| formula | space group | system | theory | remark | result | lab value |
|---|---|---|---|---|---|---|
| K₂NbBr₄F₂ | C2/m, no. 12 | - | r2SCAN+rVV10 | - | E_form -2.12 eV/atom | - |
| RaB₂O₃F₂ | P31m, no. 157 | - | HSE06 | - | magnetization M 0.00 μB per atom | - |
| SrAlSiH | P3m1, no. 156 | - | r2SCAN+rVV10 | - | magnetization M 0.00 μB per atom | - |
| Tl₄SnTe₃ | I4/mcm, no. 140 | start: r²SCAN | GW (G₀W₀@r2SCAN) | - | computed energy band gap 0.42 eV | - |
| Zr₃P | Pnma, no. 62 | - | PBEsol | - | E_form -0.92 eV/atom | - |
| lanthanum tantalum oxynitride (LaTaON₂) | I2₁2₁2₁, no. 24 | - | r2SCAN | - | ε∞ (r2SCAN) 9.37 | - |
| ZnFe₃O₆ | R3, no. 146 | - | r2SCAN | - | maximum magnetic moment on an individual atom 3.75 Bohr magnetons; net magnetization 0.12 T; energy of the lowest non-ferromagnetic order relative to the ferromagnetic state -256 meV per magnetic atom | - |
| Ac₂NiO₄ | Immm, no. 71 | - | r2SCAN linear response | - | spin-wave bandwidth (linear response) 126 meV; Curie-Weiss temperature from linear response -386 K; spin-wave velocity (linear response) 54.3 km s⁻¹ | - |
| BeHfO3 | R-3c | - | PBE | - | atomic volume 10.7 Å³ per atom | - |
| ScCrTcRu | F4̄3m, no. 216 | spin-restricted | r2SCAN | - | E_form -0.05 eV/atom | - |
| UFeSi₂ | Cmcm, no. 63 | - | r2SCAN | - | computed energy band gap 0.00 eV | - |
| YBiWO₆ | C2/m, no. 12 | - | HSE06 | - | E_form -2.33 eV/atom | - |
| trirubidium arsenide (Rb₃As) | P6₃/mmc, no. 194 | - | r2SCAN+rVV10 | - | atomic volume 41.7 Å³ per atom | - |
| RaHfO₃ | Pm3̄m, no. 221 | - | r2SCAN | - | magnetization M 0.00 μB per atom | - |
| Na₂Li₄Si₂O₇ | C2, no. 5 | - | r2SCAN | - | atomic volume 11.0 Å³ per atom | - |
| Sc₂Zr₃Ge₃B | P6₃/mcm, no. 193 | - | r2SCAN | - | atomic volume 18.0 Å³ per atom | - |
| BaSiN₂ | C2/c, no. 15 | - | r2SCAN+rVV10 | - | modulus of elasticity in shear 33 GPa; E-modulus 88 GPa | - |
| potassium trifluorochromate(II) (KCrF₃) | Pnma, no. 62 | - | r2SCAN+rVV10 | - | E_form -2.90 eV/atom | - |
| C15 LuCo₂ | - | - | r2SCAN | - | maximum magnetic moment on an individual atom 1.50 Bohr magnetons; net magnetization 0.58 T; unsigned degree of spin polarisation at EF 69 %; energy of the lowest non-ferromagnetic order relative to the ferromagnetic state 63 meV per magnetic atom | - |
| NaCa3ScS5 | Cm | - | r2SCAN+rVV10 | - | magnetization M 0.00 μB per atom | - |
| CsRbPt | Pnma | - | r2SCAN | - | atomic volume 37.9 Å³ per atom | - |
| Cs₂Mg(TeO₃)₂ | R3̄m, no. 166 | - | HSE06 | - | computed energy band gap 5.06 eV | - |
| Sr₂CaTeO₆ | C2/m, no. 12 | - | r2SCAN | - | E_form -2.61 eV/atom | - |
| Ta₁₂Re₄PdSe₂ | I4/mmm, no. 139 | - | r2SCAN | the magnetic order is undecided | magnetization M 0.02 μB per atom | - |
| LuCdAl | Imma, no. 74 | - | r2SCAN | - | modulus of elasticity in shear 48 GPa; E-modulus 121 GPa | - |
| Sr2Cu3O4Cl2 | I4/mmm | - | r2SCAN | - | mass per unit volume 4.39 g/cm³; formation energy with respect to competing phases 20 meV atom⁻¹; energy of cohesion 4.43 eV/atom | - |
| orthorhombic CsAgCl₂ | - | - | r2SCAN | - | mass per unit volume 4.30 g/cm³; formation energy with respect to competing phases -4 meV atom⁻¹; energy of cohesion 3.01 eV/atom | - |
| lead hafnium oxide (PbHfO₃) | R3c, no. 161 | - | a fit to the RPA's screening (on r2SCAN's bands) | - | screening wavenumber 1.39 Å⁻¹ | - |
| MgAl₂Te₂Cl₂ | P3m1, no. 156 | - | r2SCAN+rVV10 | - | E_form -1.16 eV/atom | - |
| thallium antimony ditelluride (TlSbTe₂) | P1̄, no. 2 | - | r2SCAN+rVV10 | - | mass per unit volume 7.15 g/cm³; formation energy with respect to competing phases 33 meV atom⁻¹; energy of cohesion 2.75 eV/atom | TlSbTe2 (R-3m): density = 7.34 g/cm³ (X-ray density) |
| iron(III) vanadate (FeVO₄) | Cmcm, no. 63 | - | r2SCAN+U | - | bulk modulus B 101 GPa | FeVO4 (P2/c): bulk modulus = 174 GPa (high-pressure powder XRD) |
| gamma-uranyl dihydroxide | - | - | r2SCAN+rVV10 | - | mass per unit volume 5.75 g/cm³; formation energy with respect to competing phases 13 meV atom⁻¹; energy of cohesion 5.46 eV/atom | UO2(OH)2 (ε, monoclinic): density = 5.56 g/cm³ (X-ray density, X-ray powder diffraction) |